Calculated properties

Co₂MnGe (I4/mmm) was studied in HSE, where its magnetic moment equals 1.4 μB per atom. In experiments on Co2MnGe (Fm-3m), the saturation moment per atom is 1.232 μB.
Within PET-OMAD-S (machine-learned potential), Zn₂CdSTe₂ (I4̄m2) is found to have a stiffness matrix element C44 of 21.75 GPa, a ν (Hill average) of 0.337, an isotropic aggregate VP of 3.760 km/s, a transverse sound velocity vt of the polycrystalline aggregate of 1.863 km/s and an elastic-constant Debye temperature TD of 208.3 K.
The (110) facet of CrMo₈ (I4/mmm) (13.1 Å film) was studied in r²SCAN, where its E_vac − EF equals 4.6 eV.
The Au_Cu defect (next to 8 Al) in Al₇Cu₂NiPt₂ (Cm) (12.5% Au) was studied in r²SCAN, where its near-Fermi-level density of states (DOS, window half-width ≈ 0.4 eV) equals 0.390 states/eV per atom.